First-principles data

In₈P₅As₃ (Cm, monoclinic) by HSE06 hybrid DFT => calculated largest spacing between adjacent energy levels near the Fermi level 0.938 eV, calculated energy of the lowest unoccupied state relative to the highest occupied state 0.938 eV
(112̄0) Pb₂O₃ surface (R3̄, rhombohedral), film 8.6 angstroms in thickness by HSE06 hybrid DFT => ionization potential (IP) 6.57 eV
(110) Rh₂In₅ surface (C2/m, monoclinic), film 11.1 angstroms in thickness by HSE06 hybrid DFT => N(E) within ~0.2 eV of E_F 0.359 states/eV per atom
(101) Ti₂Ag surface (I4/mmm, tetragonal), film 11.3 angstroms in thickness by GGA-PBEsol => electron work function 3.50 eV
La₃LuCo₂Sn₅ (Cm, monoclinic) by PET-OMat-S (machine-learned potential) => bulk modulus B_0 65 GPa
Ca3Cu7Ga2 (C2/m), neutral Ca vacancy (20-fold site), 36-atom cell, from the pure elements by GGA-PBEsol => defect formation enthalpy ΔH_f 1.67 eV
InS (Pnnm, orthorhombic) by r2SCAN meta-GGA => cell parameter a 4.697 angstrom, unit-cell parameter b 10.67 angstrom, c 3.964 angstrom; vs observed: a = 4.451, b = 10.65, c = 3.946 Å (orthorhombic, single crystal, 275 K, single-crystal X-ray diffraction, on the paper's own axes)
CdGeBr₄ (C2/m, monoclinic), two-dimensional crystal, thickness 1 layer by DFT-LDA => ionization potential (IP) 6.67 eV
ZnTe (P6422), Hg substituting for Zn, 1 in 12 by r2SCAN meta-GGA => calculated largest spacing between adjacent energy levels near the Fermi level 0.738 eV, calculated energy of the lowest unoccupied state relative to the highest occupied state 0.738 eV; vs observed: undoped ZnTe (F-43m): band gap 2.26 eV (298 K)
K₄Hf₃TiS₈ (R3̄m, rhombohedral) by PET-MAD-S 1.6 (machine-learned potential) => Θ_D (elastic) 316.5 K
PtPb2 (I4/mcm) by AM05 => volume per atom 23.7 Å^3/atom
Ag₂HgGeSTe₃ (Cm, monoclinic) by GGA-PBEsol => volume per atom 28.7 Å^3/atom
(100) MnAg₃Se₄ surface (I4̄2m, tetragonal), film 5.8 angstroms in thickness by r2SCAN meta-GGA => average nearest-neighbor distance ⟨d_NN⟩ 2.412 angstrom, extent of the slab's atomic coordinates along the surface normal 6.356 angstrom, shortest interatomic distance 2.307 angstrom
Cu₂AgInTiSe₄ (P4̄2m, tetragonal) by GGA-PBEsol => volume per atom 24.4 Å^3/atom
Zr₂TiS₃Se₃, Ta at the Zr position (Ta(Zr)) (next to 3 S and 3 Se) in a sheet, 1 in every 6 substituted by GGA-PBEsol (remark: doubtful) => total spin moment m_s of the cell 0.496 Bohr magnetons, max. atomic spin moment m_s 0.065 Bohr magnetons
Mg₅GaSn (P4/mmm, tetragonal) by GGA-PBEsol (remark: doubtful) => N(E) within ~0.4 eV of E_F 0.286 states/eV per atom
MgTiIrGa (F-43m), Nb substituting for Ti, 1 in 16 by vdW-DF-C09 (remark: doubtful: it includes the strain energy of another functional's geometry) => ΔE_sub 1.45 eV
Ti₅Ta₅Si₆ (Amm2, orthorhombic), neutral Ta vacancy (V(Ta)) (next to 5 Si, 6 Ta and 4 Ti), supercell size: 32 atoms, reference: pure elements by r2SCAN+SOC (remark: doubtful: it includes the strain energy of another functional's geometry) => defect formation enthalpy ΔH_f 3.29 eV
Sn₅Ge₄Si₇ (Pm, monoclinic), neutral Ge vacancy (V(Ge)) (site 3 of 4), supercell size: 32 atoms by WC => calculated energy of the lowest unoccupied state relative to the highest occupied state 0.000 eV
Y4SeS3 (Cmmm) by r2SCAN meta-GGA => volume per atom 21.8 Å^3/atom
(101̄0) CoPd surface (P3̄m1, trigonal), film 6.8 angstroms in thickness by HSE06 hybrid DFT => calculated electronic band gap 0.00 eV; vs observed: bulk Pd0.5Co0.5 (alloy): band gap 0 eV (metallic, no gap)
(101̄1) hcp Al surface (P6₃/mmc, hexagonal), film 10.9 angstroms in thickness by HSEsol (remark: doubtful: it includes the strain energy of another functional's geometry) => specific surface energy 1.02 J m-2; vs observed: Al (fcc, Fm-3m): mean surface energy 1.169 J/m² (polycrystal, ultrasonic measurement)
Hf2TaS5Te (P3m1), P substituting for S (site 4 of 5), 1 in 20 by rVV10 => ΔE_sub 2.44 eV
Hf₄S₅Se₂Te (Cm, monoclinic), neutral S vacancy (V(S)) (site 2 of 5), supercell size: 24 atoms, reference: pure elements by DFT-LDA (remark: doubtful: it includes the strain energy of another functional's geometry) => defect formation enthalpy ΔH_f 4.48 eV
V₂CdBr₆ (C2/m, monoclinic), two-dimensional crystal, thickness 1 layer by HSE06+D3 (remark: not the ground state) => max. atomic spin moment m_s 2.690 Bohr magnetons
TiFe₂Al (P4/mmm, tetragonal), Cd at the Al position (Cd(Al)), doped with 25% cadmium by r2SCAN meta-GGA (remark: doubtful) => N(E) within ~0.4 eV of E_F 0.753 states/eV per atom, total spin moment m_s of the cell 12.04 Bohr magnetons, max. atomic spin moment m_s 2.365 Bohr magnetons
TlTaF₆ (R3̄, rhombohedral) by r2SCAN0 => calculated largest spacing between adjacent energy levels near the Fermi level 6.951 eV, calculated energy of the lowest unoccupied state relative to the highest occupied state 6.951 eV
CuSnBi (F-43m) by GGA-PBEsol => volume per atom 23.7 Å^3/atom
MnAl, slab cut parallel to the (100) plane, thickness t ≈ 8 Å (ordered-cell indices) by GGA-PBEsol => N(E) within ~0.2 eV of E_F 0.772 states/eV per atom, near-E_F spin polarization -37.65 %, max. atomic spin moment m_s 2.749 Bohr magnetons
CdZn2O3 (Cc), F substituting for O (site 1 of 3), 1 in 18 by r2SCAN meta-GGA => cell parameter a 5.791 angstrom, unit-cell parameter b 10.12 angstrom, c 5.750 angstrom, ⟨d⟩ from the doped site to its 4 NNs 2.225 angstrom, volume change per atom 1.415 %
(110) KAgC₂ surface (P4/mmm, tetragonal), film 12.0 angstroms in thickness by GGA-PBEsol => ionization potential (IP) 5.23 eV
CaSc₂Pd₂ (P4/mbm, tetragonal), neutral H in an interstitial position (Hᵢ), supercell size: 30 atoms by r2SCAN+SOC => N(E) within ~0.4 eV of E_F 0.746 states/eV per atom